Computed values

With G0W0@r2SCAN, before the exciton, we obtain for Ba3AlSb3 in #64 a one-shot GW bandgap before subtracting the exciton binding energy of 1.25 eV.
With r²SCAN, we obtain for AlCrF6 in Fm-3m (remark: the magnetic order is undecided) a net magnetization of 0.38 μ_B/atom.
Calculations on SrAgP in #194 with AFQMC on cohesion (against r2SCAN+rVV10) yield a cohesive energy correction ΔE_coh from AFQMC of -0.34 eV atom⁻¹.
Calculations on a (100)-oriented Ni7O8 surface in #225 with r²SCAN (remark: may be polar) yield a specific surface energy of 1.20 J/m^2.
With r2SCAN+U, we obtain for AuCrO4 in #2 a ΔHf of -1.00 eV atom⁻¹.
Calculations on a (11-20)-oriented Sc2Mn3Cu9Sb7 surface in #174 with r²SCAN yield a specific surface energy of 0.56 J/m^2.
With G0W0 with spin-orbit coupling, we obtain for NaYBeF6 in #11 a calculated E_gap of 11.83 eV.
With r2SCAN+U, we obtain for Li3V5O10 in P1 a cell volume per atom of 9.9 A^3/atom.
In the lab, TeO2 (alpha-TeO2 (paratellurite), P41212) shows a smallest direct gap of 3.79 eV (powder, diffuse reflectance spectroscopy). With HSE, we obtain for gamma-TeO2 a calculated minimum vertical gap between the valence and conduction bands of 4.47 eV.
With the RPA on formation and cohesion (on r2SCAN's orbitals), we obtain for YPd2B in #180 a formation energy E_f at the RPA level of -0.75 eV atom⁻¹ and an atomisation energy per atom within the random phase approximation (RPA) of 5.00 eV atom⁻¹.
With r2SCAN+DMFT at 600 K with a fixed double counting, paramagnetic, we obtain for Ti4CoBi2 in #140 a calculated paramagnetic-phase band gap from dynamical mean-field theory of 0.0 eV, a DMFT quasiparticle mass enhancement m*/mb of 1.32, a DMFT instantaneous local magnetic moment of 1.631 μB and a long-time μ_loc (DMFT) of 0.20 μB.
Calculations on NbMn2NiAs2 in Pmc21 with r²SCAN yield a bulk modulus of 129 GPa.
Calculations on cubic antiperovskite Rb3AuO with r²SCAN yield a density of 4.66 g cm⁻³, a signed distance to the hull of all other phases (positive above) of 20 meV/atom and an E_coh of 2.45 eV atom⁻¹.
Calculations on Dy3FeSi2 in #62 with r²SCAN (remark: 4f moments left out) yield a net magnetization of 0.18 μ_B/atom.
Calculations on Fe5CoGa2 in #55 with PBEsol+DMFT at 600 K with a fixed double counting, paramagnetic yield a calculated paramagnetic-phase band gap from dynamical mean-field theory of 0.0 eV, a largest DMFT instantaneous on-site magnetic moment (z component) of 2.38 μB and a maximum single-axis long-lived local moment of the paramagnetic phase from DMFT of 1.90 μB.
Calculations on Ce2Ru2Sn in #65 with r²SCAN yield a density of 9.07 g cm⁻³, a signed distance to the hull of all other phases (positive above) of 64 meV/atom, an E_coh of 5.32 eV atom⁻¹ and a density of states at the Fermi energy of 0.70 per eV per atom.